AM05 predicts that Fe4Pt (I4/m) (spins parallel) has a volume of 12.1 Å³ per atom. B3LYP predicts that Rb$_2$AgYF$_6$ (Fm-3m) (lattice parameters set to Rb$_2$KYF$_6$ values) has an onset of strong absorption (10 per μm) of 8.418 eV, a reflectance at 589 nm of 3.093 %, a refractive index at 589 nm of 1.427, an extinction coefficient at 589 nm of 0.000, a refractive index at 193 nm of 1.532 and an extinction coefficient at 193 nm of 0.023. HSE06 hybrid DFT gives Y$_2$ScInN$_4$ (Pmmm) a calculated band gap of 1.77 eV. DFT (PBEsol) gives Ti$_5$RuFe$_4$ (P4/mmm) ([110] axis strained uniaxially by +1.6%) a density of states within about 0.2 eV of the Fermi level of 0.340 states/eV per atom, an energy relative to the unstrained cell of 2.245 meV/atom and a uniaxial stress, positive in tension of 3.803 GPa. r2SCAN meta-GGA gives cubic Laves phase PuRu$_2$ (remark: doubtful) a density of states within about 0.2 eV of the Fermi level of 1.485 states/eV per atom, a spin polarisation near the Fermi level of 65.47 % and a largest spin moment on one atom of 5.040 μB. DFT-LDA predicts that ScSb$_3$Se$_4$TeS (Pm) has a calculated smallest direct gap of 0.510 eV. HSE06+D3(BJ) predicts that SrBi$_2$S$_4$ (R-3m) (lattice parameters set to CaBi$_2$S$_4$ values) has a calculated band gap of 1.57 eV. PBEsol+D3(BJ) predicts that Ca2GeO4 (Ama2) has a calculated smallest direct gap of 3.531 eV. WC gives Ti$_6$NbAl$_5$ (P2/m) (under 8 GPa pressure) a calculated band gap of 0.00 eV. HSE06 hybrid DFT predicts that vysotskite (PdS) (P42/m) has a volume of 17.2 Å³ per atom. Measurements on PdS (P42/m) find a volume of 17.08 Å³/atom (diffraction). SevenNet-0 (machine-learned potential) predicts that WMo$_3$N$_4$ (C2/m) ([001] axis strained uniaxially by +1%) has a volume of 10.3 Å³ per atom. SevenNet-l3i5+D3(BJ) (machine-learned potential) predicts that Ag$_4$TeF$_2$ (I4/mmm) has a lowest optical phonon at the zone centre (negative if imaginary) of -73.73 cm⁻¹.